Computed values

With r2SCAN, we obtain for cubic Y2O3 in Ia-3 a density of 5.02 g/cm³, an energy above competing phases of -550 meV/atom and a cohesive energy of 7.22 eV/atom. Experimentally, it has a density of 5.03 g/cm³ (cubic, theoretical density) and a cohesive energy of 7.27 eV per atom (cubic, atomization enthalpy at 298 K, thermochemical cycle). Calculations on a neutral vacant O site (Va<sub>O</sub>) in zinc silicate-I (O-rich conditions) with r2SCAN yield a formation energy of 5.11 eV. Calculations on LaPdSi<sub>3</sub> in I4mm, tetragonal with r2SCAN yield a formation energy of -0.73 eV/atom. With a hydrogen-like model (on r²SCAN's band mass), we obtain for interstitial H in Bi2O2S in Pnnm (remark: a hydrogen-like estimate) a defect's donor level, below the conduction-band bottom of 0.00 eV and a defect's deepest level, from the nearer band edge of 0.00 eV. With HSE06, we obtain for Ca<sub>8</sub>Ti<sub>7</sub>SiO<sub>24</sub> in I4/m, tetragonal a magnetic moment of 0.00 μB/atom. Calculations on MnSbSe4 in C2/m with optB86b-vdW yield a formation energy of -0.31 eV/atom. With r²SCAN+rVV10, we obtain for the (0001) Bi<sub>2</sub>MgTe<sub>4</sub> surface in R-3m, rhombohedral an ionization potential of 5.42 eV. With r2SCAN, we obtain for the (010) Pb<sub>3</sub>O<sub>5</sub> surface in Cmce, orthorhombic (remark: with the H2O split) an adsorption energy of H2O on a metal or metalloid ion of -1.17 eV. Calculations on AgBiP<sub>2</sub>Se<sub>6</sub> in R-3, rhombohedral with DD-r²SCANH with spin-orbit coupling yield a computed band gap of 1.75 eV. Measurements on it find a band gap of 1.44 eV (single crystal, optical transmission). With HSE06, we obtain for YAG (YAG) in Ia-3d, cubic (remark: with a line 88% as strong at 365 cm⁻¹) a strongest Raman line above 50 cm⁻¹ in HSE06 of 788 cm⁻¹. With r2SCAN, we obtain for the (111) MnFeGa<sub>2</sub> surface in P4/mmm, tetragonal a surface energy of 1.27 J/m2. With r2SCAN, we obtain for the (0001) DyGa<sub>3</sub> surface in R-3m, rhombohedral a surface energy of 1.04 J/m2. Calculations on Cu<sub>8</sub>HfSi<sub>3</sub>S<sub>12</sub> in P1, triclinic with B3LYP yield a magnetic moment of 0.00 μB/atom. With DD-RSH-CAM, we obtain for orthorhombic beryllium silicon nitride in Pna2<sub>1</sub>, orthorhombic a computed band gap of 7.49 eV. With r2SCAN, we obtain for the (102) surface of CrFe4 in Fmmm a surface energy of 2.53 J/m2. Calculations on Zr<sub>6</sub>C<sub>3</sub>O<sub>2</sub> in C2/m, monoclinic with r2SCAN yield a volume of 13.8 Å³/atom.